At the GGA-PBEsol level, Ca2PdAuP2 (calcium palladium gold phosphide) (P-6m2, No. 187) shows a volume of 19.9 Å³/atom.
According to HSE, Ti2WPd intermetallic (Immm, No. 71) has a volume of 15.4 Å³/atom.
At the HSE level, ordered Ta0.5Nb0.5WB (Pm, No. 6) shows a volume of 13.6 Å³/atom.
At the r²SCAN level, Cu2 Hg1 Se3 Sn1 Te1 (Cm, No. 8) shows a volume of 26.0 Å³/atom.
As measured, As2Se3 (P21/c) has a volume of 25.93 Å³/atom (diffraction). According to r²SCAN+rVV10, monoclinic As2Se3 (P21/c) has a volume of 26.1 Å³/atom.
At the MACE-MPA-0 (machine-learned potential) level, B1 Ga3 N1 Sb3 (Cm, No. 8) (remark: doubtful: it relaxed to a cell whose proportions differ from the given one's by over 8%) shows a volume of 22.8 Å³/atom.
According to GGA-PBEsol, Mg1 Pb1 S4 Sn1 Zn1 (P2/m, No. 10) (-1.2% uniaxial strain parallel to [010]) has a volume of 20.5 Å³/atom.
Measurements on WN (P-6m2) find a volume of 10.23 Å³/atom (diffraction). At the GGA-PBEsol level, hexagonal tungsten mononitride (P-6m2, No. 187) shows a volume of 10.1 Å³/atom.
Experiment gives SiSe2 (Ibam) a volume of 28.25 Å³/atom (diffraction). According to SevenNet-l3i5+D3(BJ) (machine-learned potential), silicon diselenide (C2221, No. 20) has a volume of 28.0 Å³/atom.
According to PET-MAD-S 1.6 (machine-learned potential), Be1 Cd3 S2 Se2 (R3m, No. 160) (biaxial ε∥ = +1%, (10-10) plane) has a volume of 24.3 Å³/atom.
At the GGA-PBEsol level, lanthanum monoxide (Fddd, No. 70) shows a volume of 24.4 Å³/atom.
At the GGA-PBEsol level, O4 Si1 W1 (I41md, No. 109) shows a volume of 9.4 Å³/atom.
At the HSE level, TiCu3 intermetallic (Fm-3m, No. 225) shows a volume of 12.9 Å³/atom.
At the TM level, HfAuZn2 intermetallic (F-43m, No. 216) shows a volume of 16.3 Å³/atom.
According to GGA-PBEsol, MgZrN2 (magnesium zirconium nitride) (I41/amd, No. 141) (biaxial ε∥ = -3%, (001) plane) has a volume of 10.9 Å³/atom.
According to PET-OMat-S (machine-learned potential), SiGe (R-3m) (+2% biaxial strain in the (11-20) plane) has a volume of 22.7 Å³/atom.
As measured, PbBr2 (Pnma) has a volume of 30.32 Å³/atom (diffraction). At the GGA-PBEsol level, cotunnite-type lead(II) bromide (Pnma, No. 62) shows a volume of 29.8 Å³/atom.
According to GGA-PBEsol, LuZnAl (Imma) has a volume of 18.1 Å³/atom.
At the AM05 level, Ga5PAs3Sb (R3m) (+0.75% uniaxial strain along [11-20]) shows a volume of 24.0 Å³/atom.
At the vdW-DF-cx level, TaV2MoO6 (tantalum vanadium molybdenum oxide) (R3, No. 146) (under an applied pressure of 7.5 GPa) (remark: doubtful: it relaxed to a cell whose proportions differ from the given one's by over 8%) shows a volume of 10.2 Å³/atom.
At the GGA-PBEsol level, TaTi2W3 intermetallic (P4/mmm, No. 123) shows a volume of 15.9 Å³/atom.
According to r²SCAN+SOC, AuSnSb (gold tin antimonide) (P3m1, No. 156) (under an applied pressure of 6 GPa) has a volume of 23.0 Å³/atom.
At the LDA level, MoRu2 (P-6m2) shows a volume of 13.8 Å³/atom.
At the LDA level, ordered Sn0.25Si0.375Ge0.375 (Pm, No. 6) shows a volume of 24.0 Å³/atom.